With r2SCAN meta-GGA, we obtain for Cu7KP16 in P1, no. 1 an electronic permittivity by r2SCAN of 12.93.
Calculations on La2Sn2O7 in Fd-3m with r2SCAN meta-GGA yield an electronic permittivity by r2SCAN of 4.19.
Calculations on CdMoTeO6 in P-421m with r2SCAN meta-GGA yield an electronic permittivity by r2SCAN of 4.46.
Calculations on ordered Mg0.5Hg0.5Te in R3m, no. 160 with r2SCAN meta-GGA yield an electronic permittivity by r2SCAN of 8.44.
Calculations on Ba2Br2Te in P-3m1, no. 164 with r2SCAN meta-GGA yield an electronic permittivity by r2SCAN of 3.92.
Calculations on Cu2Se3Si in Cc, no. 9 with r2SCAN meta-GGA yield an electronic permittivity by r2SCAN of 10.22.
Calculations on LaSbS3 in P21/c with r2SCAN meta-GGA yield an electronic permittivity by r2SCAN of 6.30.
Experiment gives CSi (3C, F-43m) an electronic permittivity of 6.5. With r2SCAN meta-GGA, we obtain for 14H-CSi in P3m1, no. 156 an electronic permittivity by r2SCAN of 6.60.
With r2SCAN meta-GGA, we obtain for ISSc in Pmmn, no. 59 an electronic permittivity by r2SCAN of 5.78.
Calculations on O7P4S in P-1, no. 2 with r2SCAN meta-GGA yield an electronic permittivity by r2SCAN of 2.92.
Calculations on Ge2K2O6Zn in C222_1, no. 20 with r2SCAN meta-GGA yield an electronic permittivity by r2SCAN of 2.83.
With r2SCAN meta-GGA, we obtain for Ba2C3Cs2O9 in I2_13, no. 199 an electronic permittivity by r2SCAN of 2.69.
Calculations on AgNbO3 in C2/m with r2SCAN meta-GGA yield an electronic permittivity by r2SCAN of 5.21.
Calculations on BeCu2SiTe4 in I-4, no. 82 with r2SCAN meta-GGA yield an electronic permittivity by r2SCAN of 10.47.
With r2SCAN meta-GGA, we obtain for As2Ca2Cd in Cmc2_1, no. 36 an electronic permittivity by r2SCAN of 9.18.
With r2SCAN meta-GGA, we obtain for NaO2Y in R-3m, no. 166 an electronic permittivity by r2SCAN of 3.35.
With r2SCAN meta-GGA, we obtain for BePbP2 in I-42d an electronic permittivity by r2SCAN of 13.78.
With r2SCAN meta-GGA, we obtain for dolomite-type B2O6SnSr in R-3, no. 148 an electronic permittivity by r2SCAN of 3.01.
With r2SCAN meta-GGA, we obtain for ordered Sc0.25In0.75N in Cm, no. 8 an electronic permittivity by r2SCAN of 6.81.
Calculations on ordered Mg0.5Cd0.5Te0.75Se0.25 in C2, no. 5 with r2SCAN meta-GGA yield an electronic permittivity by r2SCAN of 5.85.
Calculations on Cd3Cl3P in P-3m1, no. 164 with r2SCAN meta-GGA yield an electronic permittivity by r2SCAN of 4.46.
As measured, BaO3Sn (Pm-3m) has an electronic permittivity of 4.3 (cubic perovskite, single crystal, 300 K, spectroscopic ellipsometry). With r2SCAN meta-GGA, we obtain for cubic perovskite BaO3Sn an electronic permittivity by r2SCAN of 4.32.
Calculations on CuIn3P2Te2 in Cmm2, no. 35 with r2SCAN meta-GGA yield an electronic permittivity by r2SCAN of 11.77.
With r2SCAN meta-GGA, we obtain for CuPt-ordered Ga0.5Al0.5As an electronic permittivity by r2SCAN of 9.80.
With r2SCAN meta-GGA, we obtain for LiNdO4Ti in P4/nmm, no. 129 an electronic permittivity by r2SCAN of 4.51.
Calculations on MgO3Sn2 in R-3, no. 148 with r2SCAN meta-GGA yield an electronic permittivity by r2SCAN of 4.31.
Calculations on GeSe2 in Fdd2, no. 43 with r2SCAN meta-GGA yield an electronic permittivity by r2SCAN of 6.15.
Calculations on Ba2CaUO6 in P21/c with r2SCAN meta-GGA yield an electronic permittivity by r2SCAN of 3.97.
With r2SCAN meta-GGA, we obtain for RbLuSe2 in R-3m an electronic permittivity by r2SCAN of 5.05.
Calculations on SSnTe in P2_1/c, no. 14 with r2SCAN meta-GGA yield an electronic permittivity by r2SCAN of 7.59.
Calculations on Cs2MgSnTe4 in I-42m, no. 121 with r2SCAN meta-GGA yield an electronic permittivity by r2SCAN of 5.64.
When PbTe (Fm-3m) is measured, the electronic permittivity is 33 (cubic). With r2SCAN meta-GGA, we obtain for rock-salt PbTe in Fm-3m an electronic permittivity by r2SCAN of 22.72.